First-principles data

Q: What does PBEsol give for ordered Sc0.5Al0.5N in Pna2_1 (-2.25% biaxial strain in the (100) plane) (remark: without LO-TO splitting)?
A: The highest zone-center phonon is 749 cm⁻¹.

Q: What does PBE give for ORbTeY in Pmm2 (-0.75% biaxial strain in the (001) plane) (remark: without LO-TO splitting)?
A: The highest zone-center phonon is 378 cm⁻¹.

Q: What does PET-OMat-S (machine-learned potential) give for HfTi3C4 in C2/m (remark: without LO-TO splitting)?
A: The highest zone-center phonon is 701 cm⁻¹.

Task: estimate the MACE-MPA-0 (machine-learned potential) result for Sb2AlP3 in P-6m2 (remark: without LO-TO splitting).
Answer: highest zone-center phonon 303 cm⁻¹

Q: What does AM05 give for a freestanding sheet of BCGaO (remark: without LO-TO splitting)?
A: The highest zone-center phonon is 1003 cm⁻¹.

Q: What does PBE+D3(BJ) give for β-GaSe (-0.75% biaxial strain in the (0001) plane) (remark: without LO-TO splitting)?
A: The highest zone-center phonon is 313 cm⁻¹.
In experiments on unstrained GaSe (hexagonal layered (beta), P63/mmc), the highest zone-centre phonon is 306.4 cm⁻¹ (single crystal, Raman scattering).

Q: What does PBEsol give for ordered CuI0.25Cl0.75 in P-43m (-1% biaxial strain in the (111) plane) (remark: without LO-TO splitting)?
A: The highest zone-center phonon is 243 cm⁻¹.

Task: estimate the LDA result for tetragonal HfO2 (remark: without LO-TO splitting).
Answer: highest zone-center phonon 686 cm⁻¹
Experimentally, HfO2 (monoclinic, P21/c) has a highest zone-centre phonon of 774 cm⁻¹ (highest Raman-active mode, Raman spectroscopy).

Task: estimate the LDA result for Ge (remark: without LO-TO splitting).
Answer: highest zone-center phonon 294 cm⁻¹
In experiments on Ge (Fd-3m), the highest zone-centre phonon is 300.5 cm⁻¹ (diamond cubic, 300 K, micro-Raman spectroscopy).

Task: estimate the rev-vdW-DF2 result for C2SiTi in P-6m2 (remark: without LO-TO splitting).
Answer: highest zone-center phonon 783 cm⁻¹

Q: What does SevenNet-0 (machine-learned potential) give for wurtzite GaN in P63mc (remark: without LO-TO splitting)?
A: The highest zone-center phonon is 633 cm⁻¹.
When GaN (P63mc) is measured, the highest zone-centre phonon is 692 cm⁻¹ (300 K, inelastic x-ray scattering).

Task: estimate the PBEsol result for defect chalcopyrite In2Te4Zn (at 3 GPa) (remark: without LO-TO splitting).
Answer: highest zone-center phonon 201 cm⁻¹
Measurements on In2Te4Zn (I-4) at ambient pressure find a highest zone-centre phonon of 171 cm⁻¹ (far-infrared reflectivity).

Q: What does PET-OMat-S (machine-learned potential) give for In3N7Sc4 in Cm (remark: without LO-TO splitting)?
A: The highest zone-center phonon is 562 cm⁻¹.

Task: estimate the MACE-MPA-0 (machine-learned potential) result for OZn in F-43m (remark: without LO-TO splitting).
Answer: highest zone-center phonon 355 cm⁻¹
In the lab, OZn (P63mc) shows a highest zone-centre phonon of 552 cm⁻¹ (the silent B1 mode, at 10 K, by inelastic neutron scattering, on a single crystal).

Q: What does PBE+D3(BJ) give for 1T-HfS2 in P-3m1 (-1% biaxial strain in the (0001) plane) (remark: without LO-TO splitting)?
A: The highest zone-center phonon is 339 cm⁻¹.
As measured, unstrained HfS2 (P-3m1) has a highest zone-centre phonon of 338 cm⁻¹ (Raman at room temperature).

Q: What does PW91 give for AsKMg in P4/nmm (+3% biaxial strain in the (100) plane) (remark: without LO-TO splitting)?
A: The highest zone-center phonon is 279 cm⁻¹.

Q: What does PET-OMat-S (machine-learned potential) give for WC-type NNb (+3.6% shear strain between [1-100] and [11-20]) (remark: without LO-TO splitting)?
A: The highest zone-center phonon is 540 cm⁻¹.

Q: What does MACE-MPA-0 (machine-learned potential) give for Ba2SnZrO6 in P4/mmm (remark: without LO-TO splitting)?
A: The highest zone-center phonon is 662 cm⁻¹.

Q: What does r2SCAN give for TiW in Cmmm (remark: without LO-TO splitting)?
A: The highest zone-center phonon is 238 cm⁻¹.

Q: What does optB86b-vdW give for NbP in I4_1md (remark: without LO-TO splitting)?
A: The highest zone-center phonon is 388 cm⁻¹.
Experimentally, it has a highest zone-centre phonon of 389.2 cm⁻¹ (non-centrosymmetric body-centred tetragonal (NbAs type), single crystal, 300 K, polarized micro-Raman).

Q: What does SevenNet-0 (machine-learned potential) give for ordered CaHf0.5Zr0.5O3 in I4/m (remark: without LO-TO splitting)?
A: The highest zone-center phonon is 807 cm⁻¹.

Q: What does PBEsol give for MoTi in Cmmm (+1.12% shear strain between [100] and [010]) (remark: without LO-TO splitting)?
A: The highest zone-center phonon is 236 cm⁻¹.

Q: What does PBEsol give for ordered Mg0.25Zn0.75S0.75Te0.25 in P3m1 (+1.5% uniaxial strain along [11-20]) (remark: without LO-TO splitting)?
A: The highest zone-center phonon is 360 cm⁻¹.

Q: What does PBEsol give for Ti4C3N in Pm-3m (+3% uniaxial strain along [001], other dimensions held) (remark: without LO-TO splitting)?
A: The highest zone-center phonon is 605 cm⁻¹.